Q: What does HSE06 give for Eu2PI (R-3m) (remark: doubtful)?
A: The theoretical energy gap is 0.38 eV.

Task: estimate the PBEsol result for a (0001) slab of C40 NbSi2 (P6_222, no. 180) (13.1 Å thick).
Answer: theoretical energy gap 0.00 eV
In experiments on bulk NbSi2 (P6222), the band gap is 0 eV (a metal, no gap).

Q: What does HSE06 give for the (11-20) surface of ZrHgS2 (R-3m) (7.2 Å film)?
A: The theoretical energy gap is 1.27 eV.

Q: What does PBEsol give for orthorhombic Ba4Zn2AgAl (Pmm2, no. 25)?
A: The theoretical energy gap is 0.00 eV.

Task: estimate the PBEsol+DMFT result for a thin (010)-oriented layer of FeCo2B (approx. thickness 10 Å, Ni instead of the outermost Co).
Answer: theoretical energy gap 0.00 eV

Q: What does optPBE-vdW give for orthorhombic HfV3Bi2 (Cmcm, no. 63) (remark: doubtful)?
A: The theoretical energy gap is 0.00 eV.

Task: estimate the HSE06 result for monoclinic Be2HgZnSe4 (Cm, no. 8).
Answer: theoretical energy gap 2.06 eV

Q: What does PBEsol give for a thin (010)-oriented layer of W4B3 (approx. thickness 8 Å, Mo instead of the outermost W)?
A: The theoretical energy gap is 0.00 eV.

Task: estimate the HSE12s result for hexagonal Y3PtPd2In3 (P-62m, no. 189).
Answer: theoretical energy gap 0.00 eV

Task: estimate the LDA result for tetragonal AuPb3 (I-42m, no. 121).
Answer: theoretical energy gap 0.00 eV
In the lab, AuPb3 (I-42m) shows a band gap of 0 eV (tetragonal, a metal, no gap).

Q: What does r2SCAN give for rhombohedral Co2MoSi3 (R3m, no. 160)?
A: The theoretical energy gap is 0.35 eV.

Task: estimate the HSE06 result for HfTaN2 (P-3m1).
Answer: theoretical energy gap 0.00 eV

Task: estimate the HSE06 result for a (11-20) slab of rhombohedral IrRhNi2Al4 (R-3m, no. 166) (6.2 Å thick).
Answer: theoretical energy gap 0.00 eV

Task: estimate the HSE06 result for a (10-10) slab of trigonal GaAl2N3 (P31m, no. 157) (4.7 Å thick).
Answer: theoretical energy gap 2.91 eV
Measurements on GaAl2N3 (alloy, P63mc) find a band gap of 4.87 eV (film, optical transmittance and reflectance).

Task: estimate the HSE06 result for Ti4AlGeN2 (P-6m2).
Answer: theoretical energy gap 0.00 eV

Task: estimate the r2SCAN+rVV10 result for Ca2LaAg2Al7 (R-3m).
Answer: theoretical energy gap 0.00 eV

Q: What does HSE06 give for a (010) slab of monoclinic AuGaS2 (Cc, no. 9) (8.4 Å thick)?
A: The theoretical energy gap is 2.76 eV.

Q: What does PBEsol give for a (11-20) slab of hexagonal Ca3InO (P6_3/mmc, no. 194) (10.2 Å thick)?
A: The theoretical energy gap is 0.00 eV.

Task: estimate the HSE06 result for a (100) slab of φ-AgIn2 (I4/mcm, no. 140) (6.8 Å thick).
Answer: theoretical energy gap 0.00 eV
Experimentally, bulk AgIn2 (C16, I4/mcm) has a band gap of 0 eV (a metal, no gap).

Task: estimate the PBEsol+DMFT result for a (10-11) slab of rhombohedral Cr2Pd2C (R-3m, no. 166) (7.2 Å thick).
Answer: theoretical energy gap 0.00 eV

Q: What does HSEsol give for monoclinic Ba2N2F (C2/c, no. 15)?
A: The theoretical energy gap is 0.00 eV.

Q: What does HSE06+D3 give for monoclinic LaH2Cl (C2/m, no. 12)?
A: The theoretical energy gap is 3.18 eV.

Q: What does HISS+SOC give for the (110) surface of YSO (Cmce) (10.2 Å film)?
A: The theoretical energy gap is 3.25 eV.

Task: estimate the HSE06 result for a (010) slab of orthorhombic Ag5Cu4 (Fmmm, no. 69) (8.1 Å thick).
Answer: theoretical energy gap 0.00 eV